First-principles data

PBE0@PBE run on Al₂AsSb [P3m1, #156] finished: calculated smallest direct gap = 1.567 eV
hybrid DFT (HSE06) run on CsHClF [Ima2], (010) surface, 3.4 Å film finished: calculated smallest direct gap = 6.181 eV
hybrid DFT (HSE06) run on ClCs, (001)-oriented slab, thickness of about 14 Å, with substitution of the outermost Cs by Tl finished: calculated smallest direct gap = 4.516 eV
DFT (LDA) run on GeSb₂SnTe₅ (010) [Cm, #8], film thickness 6.2 Å finished: calculated smallest direct gap = 0.906 eV
DFT-PBE run on CuPt-ordered AsGa₂Sb (11-20), film thickness 8.3 Å finished: calculated smallest direct gap = 0.884 eV; vs measured: bulk GaAs0.5Sb0.5 (alloy, F-43m): band gap 0.81 eV
HSE06@PBE run on hexagonal InGaO3 [P63/mmc], (10-10) surface, 11.5 Å film finished: calculated smallest direct gap = 2.663 eV; vs measured: bulk InGaO3 (β-Ga2O3 type, C2/m): band gap 3.3 eV (approximate)
PBE0@PBE run on In₂SSe [R3m, #160], isolated sheet, 4 monolayers finished: calculated smallest direct gap = 1.952 eV
PBE+D4 run on AlGaO₃ (0001) [R-3, #148], film thickness 8.9 Å finished: calculated smallest direct gap = 3.482 eV; vs measured: AlGaO3 (alloy, R-3c): band gap 6.45 eV (film, XPS energy-loss onset)